hexagonal osmium diboride / HSE06+D3 / calculated bandgap energy 0.00 eV; vs expt.: OsB2 (Pmmn): band gap 0 eV (a metal, no gap)
Th2KN3 (space group Immm, no. 71) / PBEsol / calculated bandgap energy 0.85 eV